Calculated properties

Sn$_2$ZnY (P4/nmm, #129) / r2SCAN+rVV10 / enthalpy of formation: -0.5 eV/atom
TiAl$_4$O$_8$ (C2/m, #12), start: r²SCAN / G₀W₀@r2SCAN / minimum direct G0W0 band gap (r2SCAN starting point): 5.20 eV / E$_g$,dir − E$_g$ (G0W0 on r2SCAN): 0.01 eV
ZnTa$_4$B (P4/mcc, #124), (102) face / DFT (r2SCAN) / work function: 4.3 eV
Sc$_{17}$CaB$_{36}$ (R$\bar{3}$m, #166), (11$\bar{2}$3) face / DFT (r2SCAN) / γ$_{surf}$: 2.6 J/m²
CuSb (P6$_3$/mmc, #194) / DFT (PBEsol) / net magnetic moment μ: 0.0 μ_B/atom
tetragonal double perovskite GaSr$_2$SbO$_6$ / hybrid DFT (HSE06) / calculated bandgap: 3.2 eV [lab value: band gap = 3.83 eV (B-site ordered tetragonal double perovskite, powder, 300 K, diffuse reflectance)]
CdCu$_2$GeTeS$_3$ (Cm, #8) / DFT (r2SCAN) / optical dielectric constant calculated with r2SCAN: 9.58
MgCd3Se4 (Pmn21) / r2SCAN+rVV10 / bulk modulus: 53 GPa
Ga$_4$HgSb$_4$Te (R3m, #160) / HSE06 with spin-orbit coupling where it matters, averaged at 300 K, over all directions / avg. m$_h$* at the HSE06 level: 0.22 m_e
Gd$_2$Te$_5$ (Cmcm, #63) / r2SCAN+rVV10 (remark: the magnetic order is undecided) / maximum on-site magnetic moment: 7.07 μ_B / saturation magnetisation μ_0M_s: 0.00 T / absolute DOS spin polarization at E$_F$: 0.00 % / FM stabilisation energy against the most favourable competing order: -4 meV per magnetic atom
GaLa$_3$O$_6$ (Cmc2$_1$, #36), V$_{Ga}$ (q = 0), under gallium-rich conditions / DFT (r2SCAN) / E$_{form}$: 8.0 eV
Mn$_6$AuP$_7$O$_{24}$ (P2$_1$/m, #11) / r2SCAN+U / bulk modulus: 98 GPa
Ti3Zn2N (P4132) / DFT (r2SCAN) / surface energy of the most stable facet and termination: 1.89 J/m²
Nb$_{30}$Hf$_6$C$_{36}$O (Cm, #8), without spin polarization / DFT (r2SCAN) / enthalpy of formation: -0.7 eV/atom
BeV$_{40}$C$_{16}$ (P1, #1), without spin polarization / DFT (r2SCAN) / volume: 11 Å³ per atom
WC-type ZrSe / r2SCAN+rVV10 / ρ: 7.09 g cm⁻³ / energy above the convex hull of competing phases: -154 meV atom⁻¹ / cohesive energy of the solid: 5.93 eV/atom / total density of states (TDOS) at E$_F$: 0.08 per eV per atom